At the SevenNet-l3i5 (machine-learned potential) level, TaMo3As4 (space group P-6m2) shows an atomic volume of 17 Å^3/atom.
According to revTPSS, rhombohedral NiCo$_3$GeSi$_3$ (space group R3, #146) (+1% (0001) biaxial strain) has a DOS within ~0.2 eV of E$_F$ of 0.390 states/eV per atom.
According to PBE+U, monoclinic NiTl$_2$AsO$_4$ (space group P2$_1$, #4) has an enthalpy of formation of -1.2 eV atom⁻¹.
According to r²SCAN, monoclinic Zn$_2$Na$_2$O$_3$ (space group P2$_1$/c, #14) (-1.2% (100) biaxial strain) has a longest Zn bond length in the first coordination shell of 2.033 Å.
According to PBEsol, monoclinic ordered NiGe$_{0.25}$Si$_{0.75}$ (space group P2$_1$, #4) (under 4 GPa) has a DOS within ~0.4 eV of E$_F$ of 0.272 states/eV per atom.
According to PBEsol, trigonal Ni$_2$PBr (space group P3m1, #156) (lattice parameters set to Ni$_2$PCl values) has a total magnetic moment per atom of 0.1 μB/atom.
At the HSE06@PBE level, α-silicon nitride (-1.5% [11$\bar{2}$0] uniaxial strain) shows a computed E$_{gap}$ of 6.2 eV. In experiments on unstrained Si3N4 (P31c), the optical gap is 5.6 eV (powder, diffuse reflectance edge).
At the optB88-vdW level, monoclinic Al$_3$B$_5$N$_8$ (space group Cm, #8) (+1% [100] uniaxial strain) (remark: doubtful) shows a reciprocal of the direction-averaged inverse hole effective mass of 0.736 m₀.